[r2SCAN meta-GGA] Ni4Ir intermetallic (space group I4/m, no. 87), (121) slab: surface energy = 2.1 J/m2
[r2SCAN meta-GGA] CoAl2O4 (space group Fd-3m): shear modulus = 99 GPa, Young's modulus = 256 GPa; vs measured: Young's modulus = 285 GPa (ceramic, 298 K, extrapolated to zero porosity)
[r2SCAN meta-GGA] Zr5GaSb3 (zirconium gallium antimonide) (space group P6_3/mcm, no. 193): density = 7.77 g/cm³, energy above competing phases = -58 meV/atom, cohesive energy = 5.19 eV/atom, states at Fermi level = 0.38 per eV per atom
[r2SCAN meta-GGA] Li3V2Sb4 (lithium vanadium antimonide) (space group P6_3/mmc, no. 194): calculated band gap = 0.0 eV
[r2SCAN meta-GGA] Sc3P (scandium phosphide) (space group Cmcm, no. 63), without spin polarization: formation energy = -0.9 eV/atom
[the Wannier-Mott model (on r2SCAN's masses and permittivity)] Zn3BeTe4 (zinc beryllium telluride) (space group P-43m, no. 215) (remark: by the Wannier-Mott model): calculated binding energy of the exciton that the optical gap counts = 0.04 eV
[r2SCAN+rVV10] BaMnSnS4 (barium manganese tin sulfide) (space group Fdd2, no. 43): shear modulus = 17 GPa, Young's modulus = 44 GPa
[r2SCAN meta-GGA] TaNiPt2 intermetallic (space group I4/mmm, no. 139), (213) slab, without spin polarization: surface energy = 2.6 J/m2
[diffusion Monte Carlo on cohesion (with LDA's fixed nodes)] Ba3AlF9 (barium aluminum fluoride) (space group Pnma, no. 62): cohesive energy by diffusion Monte Carlo = 5.42 eV per atom
[AFQMC on the volume (with the RPA's size correction)] Mg2ZnP2 (magnesium zinc phosphide) (space group P3m1, no. 156): bulk modulus by AFQMC = 66.5 GPa, volume by AFQMC = 18.29 Å³ per atom, correction by AFQMC to the volume = 0.0 %
[r2SCAN+rVV10] CdSnSbP (space group I2_12_12_1, no. 24): net magnetic moment = 0.0 μB/atom
[r2SCAN meta-GGA] Ti4MoCo intermetallic (space group P3m1, no. 156): density = 6.24 g/cm³, energy above competing phases = 80 meV/atom, cohesive energy = 4.95 eV/atom, states at Fermi level = 0.93 per eV per atom
[r2SCAN meta-GGA] DyUN2 (dysprosium uranium nitride) (space group R-3m, no. 166): density = 12.09 g/cm³, energy above competing phases = 12 meV/atom, states at Fermi level = 0.38 per eV per atom
[MS2] V2AlC MAX phase (space group P6_3/mmc, no. 194): density = 4.97 g/cm³, states at Fermi level = 0.59 per eV per atom; vs measured: density = 4.87 g/cm³ (MAX phase, single crystal, theoretical density from lattice constants)
[PBEsol+DMFT at 600 K with a fixed double counting, paramagnetic] Ti6Ga2C (titanium gallium carbide) (space group P-3m1, no. 164), double counting: fixed, bands: pbesol, kelvin: 600: paramagnet's gap by DMFT = 0.0 eV, mass enhancement by DMFT = 1.28, electronic heat capacity coefficient γ by DMFT, per formula unit = 34.9 mJ/(mol K²), lasting local moment by DMFT = 0.24 μB, instantaneous local moment by DMFT = 1.637 μB
[r2SCAN+U] Li3V5O10 (lithium vanadium oxide) (space group P1, no. 1): bulk modulus = 98 GPa
[r2SCAN meta-GGA] SrCoN (strontium cobalt nitride) (space group P4_2/mmc, no. 131), (102) slab: surface energy = 1.2 J/m2
[r2SCAN meta-GGA] ThFeSi3 (space group I4mm): shear strain at the peak stress = 28 %, ideal shear strength of the (001) planes along a = 14.94 GPa
[ensemble Monte Carlo (on r2SCAN's valleys corrected by HSE06)] RbK2Ag3Sb2 (rubidium potassium silver antimonide) (space group R-3m, no. 166), bands: hse06, direction: fastest, kelvin: 300, field: 100, length: 50: maximum drift velocity of electrons = 0.53 10⁷ cm/s, field at which electrons reach 90% of their maximum velocity = 21 kV/cm, fall of the electrons' velocity between the field of its maximum and twice that field = 17 %, drift velocity of electrons at 100 kV/cm = 0.36 10⁷ cm/s, mean energy of electrons at 100 kV/cm = 0.444 eV, mean velocity of electrons over their first 50 nm at 100 kV/cm = 0.92 10⁷ cm/s
[r2SCAN meta-GGA] La2InSi2 (lanthanum indium silicide) (space group Pbam, no. 55): formation energy = -0.8 eV/atom
[r2SCAN+rVV10] ScAlSe3 (scandium aluminum selenide) (space group Ama2, no. 40): formation energy = -1.5 eV/atom
[r2SCAN meta-GGA] NaAlTe2 (space group I4/mcm): density = 4.30 g/cm³, energy above competing phases = 12 meV/atom, cohesive energy = 3.13 eV/atom
[r2SCAN meta-GGA] CeCoSi3 (cerium cobalt silicide) (space group I4mm, no. 107): largest atomic moment = 0.65 μB, magnetisation = 0.00 T, size of the spin polarisation at Fermi level = 0.00 %, lead of parallel spins over the best other order = -9 meV per magnetic atom
[G0W0@HSE06] Cs2AgAlF6 (cesium silver aluminum fluoride) (space group R-3m, no. 166): least direct gap by G0W0 from HSE06 = 7.85 eV, excess of the least direct gap over the band gap by G0W0 from HSE06 = 0.03 eV
[r2SCAN meta-GGA] Ti3GaC (titanium gallium carbide) (space group Cmcm, no. 63): density = 5.33 g/cm³, energy above competing phases = -41 meV/atom, cohesive energy = 5.66 eV/atom, states at Fermi level = 0.63 per eV per atom
[HSE06 hybrid DFT] PN2H (space group P212121): calculated band gap = 6.3 eV
[HSE06 hybrid DFT] stishovite (SiO2) (space group P4_2/mnm, no. 136): calculated least direct gap = 7.66 eV; vs measured: optical gap = 8.75 eV (single crystal, 290 K, optical absorption threshold)
[r2SCAN meta-GGA] Sr3Ni2H9 (strontium nickel hydride) (space group I4/mmm, no. 139), (112) slab: work function = 2.7 eV
[the relaxation of a second structure type (r2SCAN)] Ga2GeSe (space group I-42d, no. 122): calculated functional's gap in the α-NaFeO2-type form = 0.00 eV
[r2SCAN meta-GGA] Gd2AgTl intermetallic (space group Fm-3m, no. 225): bulk modulus = 65 GPa
[r2SCAN meta-GGA] Zr5Sn3Si (zirconium tin silicide) (space group P6_3/mcm, no. 193): volume = 21 Å³/atom
[r2SCAN meta-GGA] CrOs3 (space group P63/mmc): shear modulus = 211 GPa, Young's modulus = 524 GPa